DFT results

Task: estimate the r²SCAN+rVV10 result for Na2CuAsS4 in I-4, tetragonal.
Answer: atomic volume 21.5 Å³ per atom

Task: estimate the DFT-HSE06 result for LaNb7O19 in P321, trigonal.
Answer: atomic volume 12.5 Å³ per atom
In experiments on LaNb7O19 (P321), the volume is 12.58 Å³/atom (diffraction).